SNF3 [Pnma, #62], at a pressure of 4 GPa / r2SCAN+D3(BJ) (remark: doubtful: two programs disagree under rev-vdW-DF2) / volume: 12.0 Å³ per atom
Ruddlesden-Popper Sr2HfO4 [I4/mmm] / PBEsol / bulk modulus: 134 GPa
Zr2NiSi2 [Immm, #71] / PET-OMat-S (machine-learned potential) (remark: without LO-TO splitting) / highest zone-center phonon: 384 cm⁻¹
Hf2ZrSiS8 [P-42m, #111] / HSE06 / calculated band gap: 1.55 eV
La2Ir4GaPb3 [P-4m2] / LDA / density of states within about 0.2 eV of the Fermi level: 0.599 states/eV per atom
VFeCoAg [Pmmm, #47] / LDA (remark: doubtful: it includes the strain energy of another functional's geometry) / formation energy: 0.21 eV per atom
Sn3SeTe2 [I4/mmm, #139] / MS-B86bl / volume: 30.4 Å³ per atom
zinc-blende CdS [F-43m] / PBEsol / volume: 24.7 Å³ per atom; vs expt.: volume = 24.81 Å³/atom (diffraction)
TaAu3 [Pm-3m, #221] / MS2 / formation energy: 0.28 eV per atom
CaSnO3 [R-3, #148], +0.75% shear, axes [0001] and [1-100] / PBEsol / electron effective mass: 0.37 electron masses
MgAl2O4 [R3m], -2.4% uniaxial strain along [11-20] / mBEEF / calculated smallest direct gap: 5.845 eV
RbMgCuTe2 [I-4m2] / r²SCAN / formation energy: -0.88 eV per atom